| Crystal | Space group | Method | Average volume per atom [Å³ per atom] | experiment |
|---|---|---|---|---|
| tetragonal AsNbSi | No. 129 | DFT-LDA | 16 | volume = 16.04 Å³/atom (diffraction) |